DFT results

Compound & Space group & System & Functional & Remark & Result & observed \\
\hline
KLiSe & P4/nmm & +0.75% equibiaxial strain in (110) & PBEsol & - & computed lowest direct bandgap 2.556 eV & - \\
Ta2MoN3 & P-6m2 & - & r2SCAN & - & cell volume per atom 11 Å3/atom & - \\
AlIn3P4 & P-43m & - & PBEsol & - & computed Eg 1.2 eV & AlIn3P4 (alloy, P63mc): band gap 2.05 eV (nanostructure, 300 K, cathodoluminescence) \\
Cu2RhPt & I4/mmm & - & PBEsol & - & formation energy from the elements 0.0 eV/atom & - \\
ScYN2 & R3m & using the ScInN2 cell parameters & PBE & - & hole effective mass mh* harmonically averaged over directions 1.518 mₑ & - \\
LT-TiPtGe & - & at 6 gigapascals & GW (G0W0@PBEsol) & - & computed lowest direct bandgap 2.316 eV & - \\
PbZn2S2Se & I-4m2 & - & PBEsol & - & formation energy from the elements -0.5 eV/atom & - \\
GaAlSb2 & C222 & - & SevenNet-l3i5 (machine-learned potential) & without LO-TO splitting & highest-frequency Γ mode without LO–TO splitting 211 cm^-1 & - \\
Ge3C & P-4m2 & - & revPBE & - & lowest ω_opt(Γ) (< 0 if imaginary) 101.6 cm^-1 & - \\
rhombohedral NaN3 & - & at 6 gigapascals & HSE06@PBE & - & computed lowest direct bandgap 5.551 eV & - \\
HgZnSe2 & P3m1 & - & PET-OMAD-S (machine-learned potential) & without LO-TO splitting & highest-frequency Γ mode without LO–TO splitting 207 cm^-1 & - \\
Ta2VNbC2 & P3m1 & - & PBEsol & - & DOS near EF (about ±0.2 eV) 0.388 states/eV per atom; GH 122.7 GPa; E_VRH 316.4 GPa; elastic constant C11 469.6 GPa; elastic constant C12 149.3 GPa; elastic constant C13 137.2 GPa & - \\